Calculated properties

rutile rhenium dioxide; r²SCAN; max. atomic moment 0.49 Bohr magnetons; absolute spin polarisation at the Fermi level 0.0 %
SrHf₂TaS₆ [C2/m, monoclinic]; r²SCAN; max. atomic moment 0.68 Bohr magnetons; magnetization 0.00 T; absolute spin polarisation at the Fermi level 0.0 %; E(lowest non-FM order) − E(FM) -30 meV per magnetic atom
HfZrTc [I4mm, tetragonal]; r²SCAN (remark: the magnetic order is undecided); max. atomic moment 0.28 Bohr magnetons; magnetization 0.00 T; absolute spin polarisation at the Fermi level 0.0 %; E(lowest non-FM order) − E(FM) -2.6 meV per magnetic atom
pyrochlore Tl₂Mn₂O₇; HSE; max. atomic moment 2.68 Bohr magnetons; magnetization 0.58 T; E(lowest non-FM order) − E(FM) 17 meV per magnetic atom; vs observed: ordered moment 2.91 μB (for Mn, neutron diffraction), saturation magnetisation 0.4 T
V₃RhH [Ama2, orthorhombic]; r²SCAN+rVV10 (remark: the magnetic order is undecided); max. atomic moment 0.38 Bohr magnetons; magnetization 0.00 T; absolute spin polarisation at the Fermi level 0.0 %; E(lowest non-FM order) − E(FM) -4 meV per magnetic atom
Co₃Sn₂Si [P6/mmm, hexagonal]; r²SCAN; max. atomic moment 0.81 Bohr magnetons; magnetization 0.00 T; absolute spin polarisation at the Fermi level 0.0 %; E(lowest non-FM order) − E(FM) -9 meV per magnetic atom
CrWHS4 [P3m1]; r²SCAN+rVV10; max. atomic moment 2.48 Bohr magnetons; magnetization 0.00 T; E(lowest non-FM order) − E(FM) -52.6 meV per magnetic atom
Hf₂PS [P6̄m2, hexagonal]; r²SCAN; max. atomic moment 0.12 Bohr magnetons; magnetization 0.11 T; absolute spin polarisation at the Fermi level 66 %; E(lowest non-FM order) − E(FM) 6 meV per magnetic atom
CrSiAs [C2/m, monoclinic]; r²SCAN (remark: the magnetic order is undecided); max. atomic moment 0.66 Bohr magnetons; magnetization 0.14 T; absolute spin polarisation at the Fermi level 24 %; E(lowest non-FM order) − E(FM) 2 meV per magnetic atom
Ni₃O₄ [Cmmm, orthorhombic]; r²SCAN; max. atomic moment 1.58 Bohr magnetons; magnetization 0.00 T; E(lowest non-FM order) − E(FM) -168.8 meV per magnetic atom
Zr₆CoAl₂ [P6̄2m, hexagonal]; r²SCAN (remark: the magnetic order is undecided); max. atomic moment 0.11 Bohr magnetons; magnetization 0.08 T; absolute spin polarisation at the Fermi level 12 %; E(lowest non-FM order) − E(FM) 2 meV per magnetic atom
Ba₂RuH₅ [I4mm, tetragonal]; r²SCAN; max. atomic moment 0.11 Bohr magnetons; magnetization 0.07 T; absolute spin polarisation at the Fermi level 14 %; E(lowest non-FM order) − E(FM) 50.2 meV per magnetic atom